First-principles data

According to HSE, Li₂MgTi₃O₈ in R3m has a calculated E_g (direct) of 4.27 eV. At the HSE level, RhVO₄ in Cmcm shows a calculated E_g (direct) of 2.36 eV. According to HSEsol, BaAg₂SnSe₄ in I222 has a calculated E_g (direct) of 1.12 eV, a mass per unit volume of 5.95 g/cc and a signed distance to the hull of all other phases (positive above) of -33 meV/atom. Measurements on it find a density of 5.941 g/cm³ (orthorhombic, X-ray density). According to HSE, KNaBi2O4 in C2 has a calculated E_g (direct) of 2.52 eV. At the HSE level, CaBr₂ in I4₁/amd shows a calculated E_g (direct) of 6.16 eV. According to HSE, RbAuS in Cmcm has a calculated E_g (direct) of 3.18 eV. At the HSE level, BaPtO₂ in Cmcm shows a calculated E_g (direct) of 3.51 eV, a mass per unit volume of 7.85 g/cc and a signed distance to the hull of all other phases (positive above) of -10 meV/atom. At the HSE level, AgCuO in I4/mmm (no spin) shows a calculated E_g (direct) of 2.36 eV and a mass per unit volume of 6.34 g/cc. According to HSE, HBr₂ in P2₁/c has a calculated E_g (direct) of 3.52 eV. At the HSE level, Th(CN2)2 in P4/mcc shows a calculated E_g (direct) of 2.70 eV. According to HSE, ScUO₄ in P2₁/c has a calculated E_g (direct) of 3.59 eV. According to HSE, Na₂PdF₄ in P4/mmm has a calculated E_g (direct) of 2.90 eV. According to r2SCAN+rVV10, Cs₂NiHgH₆ in Fm3̄m has a calculated E_g (direct) of 2.64 eV. According to HSE, KFeTe2 in C2/c has a calculated E_g (direct) of 1.51 eV. According to r²SCAN, AgCoF₃ in Imma has a calculated E_g (direct) of 0.90 eV. At the HSE level, RbMnBr3 in P63/mmc shows a calculated E_g (direct) of 4.62 eV. At the r2SCAN+rVV10 level, K₂AgBi in Cmcm shows a calculated E_g (direct) of 1.44 eV. At the HSE level, Lu₂NbO₅(OH) in Pc shows a calculated E_g (direct) of 5.06 eV. According to HSE, α-CuGaO₂ has a calculated E_g (direct) of 3.80 eV and a mass per unit volume of 6.25 g/cc. As measured, it has a density of 6.034 g/cm³ (X-ray). As measured, CuGaO2 (Pna21) has a band gap of 1.47 eV (powder, diffuse reflectance absorption edge). At the r²SCAN level, PbCl2·2H2O in Cm shows a calculated E_g (direct) of 4.72 eV. At the HSE level, K2NaAs7 in Cc shows a calculated E_g (direct) of 2.06 eV. According to HSE, GeSi2O6 in P32 has a calculated E_g (direct) of 6.51 eV. According to HSE, K₂ZnPb in Cmcm has a calculated E_g (direct) of 0.80 eV. At the HSE level, As2O3 in Fdd2 shows a calculated E_g (direct) of 5.22 eV. Experiment gives As2O3 (monoclinic, P21/c) a band gap of 4.0 eV. At the HSE level, CsHgI₃ in P4/mbm shows a calculated E_g (direct) of 1.49 eV. According to r2SCAN+rVV10, r-BS has a calculated E_g (direct) of 3.40 eV. At the HSE level, Hg₃TiS₂Cl₆ in P3̄m1 shows a calculated E_g (direct) of 3.11 eV. At the HSE level, Cu2ZnSnSe4 in I-42m shows a calculated E_g (direct) of 0.64 eV. When Cu2ZnSnSe4 (kesterite, I-4) is measured, the band gap is 1.05 eV (direct, at zone centre, diffuse reflectance and transmission). At the HSE level, CsAuBrCl2 in P4/mmm shows a calculated E_g (direct) of 0.63 eV. According to HSE, InSn₂Ge₂Te in P3̄m1 has a calculated E_g (direct) of 0.39 eV. According to r²SCAN, KBe4As3 in R-3m (no spin) has a calculated E_g (direct) of 1.75 eV. According to HSE, defect chalcopyrite CdIn₂Te₄ in I4̄ has a calculated E_g (direct) of 1.69 eV, a mass per unit volume of 5.55 g/cc and a signed distance to the hull of all other phases (positive above) of -18 meV/atom. In the lab, it shows a smallest direct gap of 1.25 eV and a density of 5.9 g/cm³ (defect chalcopyrite).